Crystal; Space group; Case; Method; Volume per atom [Å^3/atom]; experiment
NbTaP2; Cm; -; LDA; 15.2; -
GaInZn3O6; R3m; -3% [0001] uniaxial strain; PET-MAD-S 1.6 (machine-learned potential); 11.6; -
Ga2SbPAs2; I-4m2; -; PET-OMat-S (machine-learned potential); 26.1; -
spinel Al2MgS4; -; -; PBE; 19.2; Al2MgS4 (Pnma): volume = 19.10 Å³/atom (diffraction)
Ruddlesden–Popper Ru2Sr3O7; I4/mmm; -; PBE; 13.5; volume = 12.96 Å³/atom (diffraction)
VMo2WS8; Pmm2; (100) in-plane biaxial strain of -2.25%; GFN1-xTB (tight binding); 16.1; -
SiO2; C2/c; -; non-SCC DFTB (tight binding); 13.9; volume = 17.22 Å³/atom (diffraction)
Pt3Au; Pm-3m; -; r²SCAN; 15.8; -